{"formula": "(10-10)-oriented Al3CuSi2Y3 surface", "sg": "P-62m", "xc": "r2SCAN", "specific surface energy [J/m²]": 1.2}
{"formula": "Ba2O16Zr7", "sg": "R-3", "xc": "HSE06", "calculated direct gap E_g^dir [eV]": 5.67, "calculated electronic band gap E_g with SOC included [eV]": 5.43}
{"formula": "GdTe3 (gadolinium tritelluride)", "sg": "Cmcm", "xc": "Boltzmann equation in r2SCAN+rVV10", "relative coherence contribution to the lattice thermal conductivity at room temperature (BTE, r2SCAN) [%]": 3.58, "mean relative phonon linewidth at room temperature (r2SCAN) [%]": 1.2}
{"formula": "NbS2Cl2", "sg": "C2/m", "xc": "HSE06", "calculated energy gap [eV]": 2.4, "measured": "band gap 1.89 eV (single crystal, 298 K, indirect, optical absorption)"}
{"formula": "LiCoPO4 (lithium cobalt(II) phosphate)", "sg": "Cc", "xc": "r2SCAN+U", "modulus of elasticity in shear [GPa]": 28, "Young's modulus E [GPa]": 74, "measured": "LiCoPO4 (Pnma): Young's modulus 137 GPa (polycrystal, 98% dense, nanoindentation)"}
{"formula": "rocksalt baria", "xc": "r2SCANh", "ε_∞": 3.71, "lowest zone-center optical phonon frequency [cm-1]": 110, "highest zone-centre vibrational frequency including the LO shift [cm-1]": 412, "measured": "electronic permittivity 3.83 (rocksalt)"}
{"formula": "Ni2Sc2Zn", "sg": "Immm", "xc": "r2SCAN", "ΔE_f [eV atom⁻¹]": -0.5}
{"formula": "Cu11V6O26", "sg": "P-1", "case": "gap: own, wavelength: 365, period: 100, width: 30, height: 150", "xc": "r2SCAN+U, with independent particles", "refractive index n of the film at 365 nm": 2.80, "extinction coefficient k of the film at 365 nm": 0.61}
{"formula": "ordered Mg0.5Hg0.5SnP2", "sg": "I-4", "xc": "HSE06+D3", "cell volume per atom [Å³ per atom]": 24}
{"formula": "Ca3Ga4O9", "sg": "Cmm2", "xc": "r2SCAN", "high-frequency dielectric constant ε_∞ (r2SCAN)": 3.29}
{"formula": "Fe2Mn3Si3", "sg": "P6_3/mcm", "xc": "r2SCAN", "cell volume per atom [Å³ per atom]": 12}
{"formula": "MgCu2-type Pt2Sr", "xc": "r2SCAN", "mass density [g/cm3]": 13.28, "energy above the convex hull of competing phases [meV/atom]": -74, "atomisation energy per atom [eV atom⁻¹]": 5.32, "density of states at the Fermi level [per eV per atom]": 0.67, "measured": "density 13.65 g/cm³ (Cu2Mg type (C15))"}
{"formula": "alpha-zinc diphosphide", "sg": "P4_32_12", "xc": "strained cells' stresses (r2SCAN)", "longitudinal modulus used as AMSET input [GPa]": 141}
{"formula": "RhTe2Tl", "sg": "P-3m1", "xc": "r2SCAN, intrinsic part, bands filled at 300 K", "SHC for spin along the spin-current direction (r2SCAN) [ħ/e S/cm]": 49, "r2SCAN SHC [ħ/e S/cm]": 11}
{"formula": "Y2Zn3", "sg": "Immm", "xc": "r2SCAN", "magnetic moment per atom [μB/atom]": 0.0}
{"formula": "LaLuPt", "sg": "P4/nmm", "xc": "r2SCAN+D4", "mass density [g/cm3]": 10.65, "energy above the convex hull of competing phases [meV/atom]": 14, "density of states at the Fermi level [per eV per atom]": 1.04}
{"formula": "AsSc5Te5", "sg": "C2/m", "xc": "r2SCAN", "plasma energy ħω_p (r2SCAN) [eV]": 2.98, "r2SCAN resistivity of a square wire of width 8 nm at room temperature [uOhm cm]": 56.9, "Ziman resistivity ρ_e-ph at T = 77 K (r²SCAN) [uOhm cm]": 6.51, "Drude momentum relaxation time at room temperature calculated with r²SCAN [fs]": 13.5, "temperature coefficient of the phonon-limited resistivity at room temperature in r2SCAN [% per K]": 0.362, "resistivity anisotropy ρ_max/ρ_min (r2SCAN)": 1.35}
{"formula": "AsAuO4", "sg": "C2/c", "xc": "DD-r2SCANH with spin-orbit coupling", "bandgap difference (lowest direct − fundamental, DD-r2SCANH) [eV]": 0.10}
{"formula": "ScRhGa3", "sg": "Pnma", "case": "(102) surface", "xc": "r2SCAN", "WF [eV]": 3.9}
{"formula": "Pd2Bi", "sg": "I4/mmm", "xc": "r2SCAN+rVV10", "ΔE_f [eV atom⁻¹]": -0.2}
{"formula": "brownmillerite-type C2A", "xc": "r2SCAN", "energy liberated by reaction with solid H2O [eV per molecule]": 0.49, "first-step mass uptake from ice [%]": 14.0}
{"formula": "Al2BeN4Si", "sg": "I-42m", "xc": "G0W0 from r2SCAN", "minimum vertical band gap from one-shot GW with spin-orbit coupling [eV]": 5.51, "lowest direct bandgap relative to the fundamental bandgap (one-shot GW with spin-orbit interaction) [eV]": 0.00}
{"formula": "(10-11)-oriented Au2LaZn3 surface", "sg": "P6/mmm", "xc": "r2SCAN", "specific surface energy [J/m²]": 1.1}
{"formula": "As2Au", "sg": "C2/c", "xc": "isotropic Eliashberg theory in r2SCAN", "isotropic Eliashberg T_c (r2SCAN) [K]": 2.2}